DFT results

| formula | symmetry | method | remark | average volume per atom [Å³ per atom] | experiment |
|---|---|---|---|---|---|
| orthorhombic BiCaLi | #62 | MACE-MPA-0 (machine-learned potential) | - | 26.3 | - |
| VRhNiZn | P4mm | PET-OMat-S (machine-learned potential) | - | 13.0 | - |
| tetragonal BiNdSbO$_{4}$I | #139 | DFT (PBEsol) | - | 17.9 | - |
| tetragonal Pt$_{3}$Ge | #140 | r2SCAN meta-GGA | - | 15.3 | - |
| monoclinic Ga$_{3}$Ta$_{4}$Hf$_{4}$Si | #3 | PET-OMat-S (machine-learned potential) | - | 18.1 | - |
| tetragonal CrW$_{2}$ZrN$_{2}$ | #99 | r2SCAN meta-GGA | - | 12.0 | - |
| monoclinic Mo$_{4}$V | #12 | PET-OMat-S (machine-learned potential) | - | 15.3 | - |
| Sc4As2PS | Imma | r2SCAN meta-GGA | - | 19.4 | - |
| orthorhombic ordered Cd$_{0.75}$Hg$_{0.25}$S | #31 | Stillinger-Weber (force field) | - | 24.9 | - |
| Hf2WAl2Ga | C2/m | r2SCAN meta-GGA | - | 17.2 | - |
| orthorhombic Nb$_{2}$Ti | #63 | SevenNet-0 (machine-learned potential) | doubtful: it relaxed to a cell whose proportions differ from the given one's by over 8% | 17.8 | - |
| tetragonal YMg$_{5}$Ca$_{2}$ | #139 | DFT (PBEsol) | - | 27.1 | - |
| tetragonal SnHf$_{5}$Sb$_{2}$ | #140 | SevenNet-l3i5 (machine-learned potential) | - | 21.8 | - |
| rhombohedral Ga$_{3}$AlMn$_{3}$YO$_{12}$ | #148 | HSE06 hybrid DFT | not the ground state | 9.7 | - |
| ZrPbO4 | I41/a | r²SCAN+rVV10 | - | 12.1 | - |
| monoclinic ordered GeSn$_{0.5}$Si$_{0.5}$C$_{3}$ | #8 | DFT (PBEsol) | - | 10.9 | - |
| orthorhombic AgScSrTe$_{3}$ | #63 | DFT (PBEsol) | - | 27.9 | - |
| hexagonal Zn$_{3}$Nb | #187 | r2SCAN meta-GGA | - | 15.4 | Zn3Nb (Pm-3m): volume 15.22 Å³/atom (diffraction) |
| ScPd4ZnIn2 | Immm | r2SCAN meta-GGA | - | 16.7 | - |
| cubic Cu$_{5}$Ti | #216 | r2SCAN meta-GGA | - | 12.5 | - |
| monoclinic NiFeHf$_{4}$As$_{2}$ | #6 | DFT (PBEsol) | - | 16.8 | - |
| cubic GaNiMnNb | #216 | PET-OMat-S (machine-learned potential) | - | 13.5 | - |
| monoclinic TcSrO$_{3}$ | #12 | DFT (PBEsol) | - | 14.8 | - |
| tetragonal ordered Pb$_{3}$CdTe$_{0.5}$S$_{0.5}$Se$_{3}$ | #107 | HSE06 hybrid DFT | - | 28.2 | - |
| NbWTe₄ (niobium tungsten telluride) | Cm, No. 8 | rev-vdW-DF2 | - | 25.8 | - |
| Mn2HfWO8 | Cmmm | PET-OMat-S (machine-learned potential) | not the ground state | 12.0 | - |
| hexagonal Al$_{3}$ZnSc$_{3}$Ge$_{2}$ | #189 | r2SCAN meta-GGA | - | 17.6 | - |
| orthorhombic InAl$_{2}$Ga$_{6}$Ag$_{3}$La$_{3}$ | #22 | optPBE-vdW | - | 21.5 | - |
| monoclinic ordered Rh$_{2}$Al$_{1.5}$Ga$_{0.5}$Ge | #8 | r2SCAN meta-GGA | - | 15.4 | - |
| orthorhombic ZnAg$_{2}$Cu$_{3}$ | #65 | DFT (PBEsol) | - | 13.5 | - |
| åkermanite-type CuSr$_{2}$Si$_{2}$O$_{7}$ | - | DFT (PBEsol) | - | 13.8 | - |
| monoclinic BiCoS$_{2}$ | #12 | PET-OMat-S (machine-learned potential) | - | 20.2 | - |